Calculated properties

Task: estimate the PET-OMat-S (machine-learned potential) result for Ti2TaCo6Pt3 in Pmm2.
Answer: bulk modulus 200 GPa

Q: What does GFN1-xTB (tight binding) give for trigonal In₃P₂As in #156 (-1.5% biaxial strain in the (0001) plane) (remark: without LO-TO splitting)?
A: The highest zone-center phonon frequency is 342 cm-1.

Q: What does MACE-MPA-0 (machine-learned potential) give for FeNiB2 in Amm2 (-0.5% biaxial strain in the (001) plane)?
A: The volume is 7.8 Å³/atom.

Q: What does PBEsol give for PbZrO3 in P4mm?
A: The lowest optical phonon at the zone centre (negative if imaginary) is -57.04 cm⁻¹, the mean electronic relative permittivity is 6.200, the long-wavelength refractive index (mean over directions) is 2.490 and the birefringence (extraordinary less ordinary index) is -0.073.
Experimentally, PbZrO3 (Pbam) has an electronic permittivity of 4.8 and a refractive index of 2.2 (at 589 nm, greatest principal value).

Q: What does PBEsol give for GaN?
A: The lowest optical phonon at the zone centre (negative if imaginary) is 137.9 cm⁻¹, the mean electronic relative permittivity is 5.839 and the long-wavelength refractive index (mean over directions) is 2.417.
When it is measured, the electronic permittivity is 5.35 (wurtzite, high-frequency) and the refractive index is 2.6 (wurtzite, at 360 nm, near band-gap wavelength).

Task: estimate the PBEsol result for lacunar spinel Mo₄GaSe₈ (+1.2% biaxial strain in the (110) plane).
Answer: net magnetic moment 0.07 μB/atom

Task: estimate the LDA result for hexagonal HfTiN₂ in #187.
Answer: density 10.40 g/cm³, mean distance to the nearest neighbour 2.151 Å, lattice constant a 3.007 Å, lattice constant c 5.186 Å and mean distance from the Ti site to its 6 nearest neighbours 2.136 Å

Q: What does PBEsol give for rhombohedral AgGaSTe in #160?
A: The density is 6.847 g/cm³, the mean distance to the nearest neighbour is 2.663 Å, the lattice constant a is 3.764 Å, the lattice constant c is 20.00 Å and the mean distance from the Ga site to its 6 nearest neighbours is 2.694 Å.

Task: estimate the r2SCAN result for monoclinic Pt₂HgCoO₄ in #10 (remark: doubtful: it includes the strain energy of another functional's geometry).
Answer: formation energy -0.51 eV/atom

Q: What does rev-vdW-DF2 give for MoSeTe in P-6m2?
A: The shear modulus (Hill average) is 33.37 GPa, the Young's modulus (Hill average) is 80.35 GPa, the elastic constant C11 is 151.4 GPa, the elastic constant C12 is 35.84 GPa and the elastic constant C13 is 12.46 GPa.

Q: What does vdW-DF-C09 give for a 2D sheet of ZrSSe (remark: doubtful)?
A: The ionization energy is 5.72 eV.

Task: estimate the SevenNet-0 (machine-learned potential) result for rhombohedral Hg₂AsI in #160.
Answer: lowest optical phonon at the zone centre (negative if imaginary) 25.24 cm⁻¹

Q: What does PET-OMAD-S (machine-learned potential) give for trigonal Ge₂Si in #156 (-2% uniaxial strain along [11-20])?
A: The volume is 21.5 Å³/atom.

Task: estimate the PBEsol result for orthorhombic Mg₂ZnO₃ in #71.
Answer: longest distance from Zn to its first shell of neighbours 2.143 Å

Task: estimate the PET-OMat-S (machine-learned potential) result for In2ScGaO6 in R3 (-2.4% uniaxial strain along [11-20]).
Answer: volume 12.0 Å³/atom

Q: What does LDA give for monoclinic FeNiO₂ in #12?
A: The largest spin moment on one atom is 3.162 μB.

Task: estimate the PBEsol result for orthorhombic Ba₂PdH₆ in #64 (remark: doubtful).
Answer: mean electron effective mass 0.39 m_e

Q: What does PBE give for orthorhombic Si₃GeSn₂ in #22?
A: The volume is 20.4 Å³/atom.

Q: What does PBE give for γ-CuBr (+1% biaxial strain in the (111) plane)?
A: The volume is 23.7 Å³/atom.
Experiment gives unstrained CuBr (F-43m) a volume of 23.09 Å³/atom (diffraction).

Task: estimate the PET-OMAD-S (machine-learned potential) result for AgW2O6 in Fm-3m.
Answer: shear modulus (Hill average) 104.3 GPa, Young's modulus (Hill average) 272.6 GPa, elastic constant C11 537.7 GPa, elastic constant C12 84.17 GPa, elastic constant C44 58.26 GPa and Poisson's ratio (Hill average) 0.307

Q: What does PET-MAD-S 1.6+D3(BJ) (machine-learned potential) give for tetragonal CdZn₂O₃ in #119 (+1.5% biaxial strain in the (001) plane, other dimensions held) (remark: without LO-TO splitting)?
A: The highest zone-center phonon frequency is 507 cm-1.

Q: What does PBE give for monoclinic SiO₂ in #5 (-0.75% biaxial strain in the (001) plane)?
A: The volume is 17.3 Å³/atom.
Measurements on unstrained SiO2 (P3221) find a volume of 12.55 Å³/atom (diffraction).

Q: What does MACE-MPA-0 (machine-learned potential) give for tetragonal WSi2 in I4/mmm (-1.5% biaxial strain in the (100) plane)?
A: The lowest optical phonon at the zone centre (negative if imaginary) is 250.3 cm⁻¹.

Q: What does PBEsol give for trigonal Hg₂STe in #156 (+2% uniaxial strain along [0001])?
A: The lowest optical phonon at the zone centre (negative if imaginary) is 18.73 cm⁻¹.